Task: estimate the r²SCAN+rVV10 result for Cu1 Ge4 Se3 Te2 (#107) (at p = 2 GPa).
Answer: computed band gap 0.00 eV

Q: What does HSE give for La2PdMgSb2O2 (P-4m2)?
A: The computed band gap is 0.00 eV.

Q: What does TASK give for B2 Ga1 O6 Sc1 (#148)?
A: The computed band gap is 5.71 eV.

Task: estimate the evGW0@r²SCAN result for Al4CO4 (Cmc21) (+2.25% shear strain between [010] and [100]).
Answer: computed band gap 6.35 eV

Q: What does GGA-PBEsol give for Ba4 Ge1 (#87)?
A: The computed band gap is 0.00 eV.

Task: estimate the HSE result for SrCoPdO6 (P-31c).
Answer: computed band gap 0.00 eV

Q: What does GFN1-xTB (tight binding) give for Mo3 S7 Te1 W1 (#6) (remark: doubtful: it relaxed to a cell whose proportions differ from the given one's by over 8%)?
A: The computed band gap is 0.85 eV.

Q: What does PBEsol+DMFT give for L10 FeNi (P4/mmm) (+1.2% uniaxial strain along [001])?
A: The computed band gap is 0.00 eV.

Q: What does LDA give for Al3 Au4 La1 (#123)?
A: The computed band gap is 0.00 eV.

Q: What does LDA give for Bi1 Co1 Sb1 Y6 (#174)?
A: The computed band gap is 0.00 eV.

Task: estimate the HSE result for Al2 S1 Se2 (#9) (uniaxial strain ∥ [001]: +0.5%).
Answer: computed band gap 3.70 eV

Q: What does r²SCAN+D3(BJ) give for Ge1 Nb2 Se2 (#166) (uniaxial strain ∥ [1$\bar{1}$00]: -2.4%)?
A: The computed band gap is 0.00 eV.

Task: estimate the v2-sregTM result for dehydroxylated pyrophyllite (Al$_2$Si$_4$O$_{11}$) (#2).
Answer: computed band gap 4.36 eV

Task: estimate the r²SCAN result for As4 La1 Sc3 Se4 (#6) ((010) plane strained biaxially by +0.75%).
Answer: computed band gap 0.19 eV

Task: estimate the HSE result for CmS$_2$ (#11) (uniaxial strain ∥ [001]: -1.6%).
Answer: computed band gap 0.00 eV

Task: estimate the HSE result for I1 O6 Sr1 Tl1 (#149).
Answer: computed band gap 3.35 eV

Task: estimate the HSEsol result for ZnInAsSe (R3m).
Answer: computed band gap 0.85 eV

Q: What does HSE give for Ag4 In4 S3 Se5 (#1) (+2% biaxial strain in (001), no Poisson relaxation)?
A: The computed band gap is 1.29 eV.

When SrTiO3 (perovskite, I4/mcm) is measured, the band gap is 3.25 eV (single crystal, 8 K, time-gated photoluminescence).
Q: What does PBEsol0 give for tetragonal strontium titanate (-3% biaxial strain in (001), no Poisson relaxation)?
A: The computed band gap is 4.35 eV.

Q: What does HSE06@PBE give for Ge6 S1 Se2 Te3 (#12)?
A: The computed band gap is 0.55 eV.

Task: estimate the TPSSh result for Al1 Ga3 S1 Se3 (#156) (at p = 4.5 GPa).
Answer: computed band gap 1.29 eV

Task: estimate the HSE result for S1 Sn3 (#25) ((001) plane strained biaxially by +3%).
Answer: computed band gap 0.00 eV

Task: estimate the HSE result for thortveitite-type indium disilicate.
Answer: computed band gap 4.75 eV

Task: estimate the rev-vdW-DF2 result for BiAsSe2Te (R-3m) (on the lattice of BiSbSe2Te).
Answer: computed band gap 0.27 eV